Task: estimate the DFT-r2SCAN result for Ca2BiVO6 (space group Cmc2_1, No. 36).
Answer: mass density 4.93 g/cc and E_coh per atom 5.50 eV atom⁻¹

Task: estimate the DFT-r2SCAN result for PrPd5Al2 (space group I4/mmm, No. 139).
Answer: r2SCAN resistivity of a square wire of width 8 nm at 300 K 23.7 μΩ cm

Task: estimate the r2SCAN, with a core hole result for CsAu3 (space group I4122) (element: Au).
Answer: average Au 4f7/2 core-electron binding energy (CEBE) in the core-hole approach 83.97 eV and largest Au 4f7/2 core-level shift between any two sites 0.01 eV

Q: What does r2SCAN, from the optical spectrum give for HfRe2Si (space group Fm-3m, No. 225)?
A: The plasma frequency of the conduction electrons is 6.10 eV.

Task: estimate the DFT-r2SCAN result for LaMgGeH (space group P-6m2, No. 187).
Answer: heat of formation -0.75 eV atom⁻¹

Q: What does r2SCAN's bands with HSE06's correction to the gap (with spin-orbit coupling) give for CuZnPS4 (space group I-4) (temperature: 300, carriers: holes, doping: 19)?
A: The calculated band gap in the presence of spin-orbit coupling is 3.32 eV.

Q: What does phonons alone in r2SCAN, at 300 K give for YPt2Be2C (space group I4/mmm)?
A: The mean free path of conduction electrons at 300 K with the r2SCAN meta-GGA is 20.0 nm.

Q: What does DFT-HSE06 give for Li2Cd3SiAs4 (space group P-42m, No. 111)?
A: The calculated minimum direct band gap is 0.92 eV.

Q: What does DFT-r2SCAN give for Re2AlB (space group P6_3/mmc, No. 194)?
A: The heat of formation is -0.08 eV atom⁻¹.

Task: estimate the r2SCAN+rVV10 result for PbGa2SiS6 (space group P1, No. 1).
Answer: V/N 22.6 A^3/atom

Task: estimate the DFT-r2SCAN result for TlAgTe (space group P4/nmm, No. 129).
Answer: ε∞ 12.71, minimum optical phonon frequency at q = 0 -13 cm-1 and highest optical phonon frequency for q → 0 including the nonanalytic term 111 cm-1

Task: estimate the r2SCAN+rVV10 result for Li4ZnSi3 (space group P3m1, No. 156).
Answer: magnetization M 0.00 μ_B/atom

Q: What does r2SCAN with independent particles and G0W0's gap give for double perovskite Ba2MgMoO6 (gap: G0W0, wavelength: 589, thickness: 500)?
A: The polarization anisotropy of the absorption onset is 0.00 eV, the optical absorption coefficient α at 589 nm is 0.00 per μm, the theoretical maximum solar cell efficiency for a film 500 nm thick is 0.0 %, the high-frequency dielectric constant ε∞ in the independent-particle approximation is 4.66 and the Abbe coefficient is 20.6.

Q: What does DFT-HSE06 give for GaSiP (space group Imm2)?
A: The magnetization M is 0.00 μ_B/atom.

Task: estimate the r2SCAN, for the best-conducting or the mean polarisation result for NiHg2In2 (space group Pn-3m, No. 224).
Answer: energy of the lowest-lying plasmon mode for the most conducting or the mean polarization 10.47 eV

Task: estimate the r2SCAN+rVV10 result for KPb2BiTe (space group R3m, No. 160).
Answer: magnetization M 0.00 μ_B/atom

Q: What does r2SCAN+D4 give for scandium oxybromide (space group Pmmn, No. 59)?
A: The minimum optical phonon frequency at q = 0 is 46 cm-1, the highest optical phonon frequency for q → 0 including the nonanalytic term is 636 cm-1 and the lowest principal static relative permittivity is 4.78.

Q: What does DFT-r2SCAN give for CsPd2Sb2 (space group C2/m)?
A: The magnetization M is 0.00 μ_B/atom.

Q: What does DFT-HSE06 give for sodium metavanadate (space group R-3, No. 148)?
A: The calculated minimum direct band gap is 4.09 eV.
Measurements on NaVO3 (C2/c) find a band gap of 3.1 eV (powder, 295 K, diffuse reflectance).

Q: What does DFT-HSE06 give for zinc tin antimonide (space group I-42d, No. 122)?
A: The calculated minimum direct band gap is 0.47 eV.
Experiment gives it a band gap of 0.4 eV.

Q: What does DFT-PBEsol give for YbGa2 (space group P63/mmc)?
A: The phonon-limited resistivity along the most conductive direction at 300 K is 14.27 μΩ cm, the ρ_max/ρ_min over crystal directions is 2.80, the Ziman resistivity ρe-ph at T = 77 K is 3.18 μΩ cm, the phonon-limited temperature coefficient of resistivity α (300 K) is 0.355 % per K, the Drude relaxation time at 300 K is 48.4 fs and the ħω_p (PBEsol) is 2.36 eV.

Q: What does r2SCAN+rVV10 give for zirconium triselenide (space group Cmcm, No. 63)?
A: The V/N is 24.5 A^3/atom.
In the lab, ZrSe3 (P21/m) shows a volume of 23.74 Å³/atom (diffraction).

Task: estimate the vdW-DF-cx result for BaHgTeSe (space group Cmc2_1, No. 36).
Answer: magnetization M 0.00 μ_B/atom

Q: What does r2SCAN, of the electrons alone, at long wavelengths give for TlLu(SO4)2 (space group R-3, No. 148)?
A: The double refraction is 0.024 and the index of refraction (n) is 1.708.

Task: estimate the the Bethe-Salpeter equation (on r2SCAN's bands, from G0W0's gap) result for LiCa2NS (space group P4/mmm, No. 123) (gap: G0W0).
Answer: calculated first bright exciton energy (based on the G0W0 gap) 2.45 eV

Task: estimate the r2SCAN+rVV10 result for GaAl4As5 (space group Imm2).
Answer: V/N 22.7 A^3/atom

Q: What does r2SCAN, from the optical spectrum give for CaZrPt2As2 (space group P6_3/mmc, No. 194)?
A: The plasma frequency of the conduction electrons is 3.16 eV.

Task: estimate the DFT-r2SCAN result for antimony sulfobromide (space group Pnma, No. 62).
Answer: electronic dielectric permittivity εel (r2SCAN meta-GGA) 7.53

Task: estimate the derived from G0W0 from r2SCAN result for NaReP2 (space group P6_3/mmc, No. 194).
Answer: calculated G₀W₀ quasiparticle band gap 1.38 eV

Task: estimate the DFT-r2SCAN result for NaBa2H2I3 (space group I4/mmm).
Answer: mass density 4.47 g/cc, decomposition energy (negative if stable) 23 meV/atom and E_coh per atom 3.13 eV atom⁻¹

Task: estimate the DFT-HSE06 result for Hg3Ta2O2F8 (space group P2_1/c, No. 14).
Answer: calculated minimum direct band gap 2.84 eV

Task: estimate the DFT-PBEsol result for SrAlGe (space group P63/mmc).
Answer: mass density 4.21 g/cc and DOS at the Fermi level 0.45 per eV per atom